Calculated properties

DFT-PBEsol gives CdCePd (space group P-62m, #189) a density of 9.136 g/cm³, a mean distance to the nearest neighbour of 2.868 Å, a lattice constant a of 7.539 Å, a lattice constant c of 3.977 Å and a mean distance from the Cd site to its 12 nearest neighbours of 3.139 Å. In the lab, it shows a = 7.677 Å.

PBE+D3(BJ) gives double perovskite Ba2ScNbO6 a bulk modulus of 152 GPa.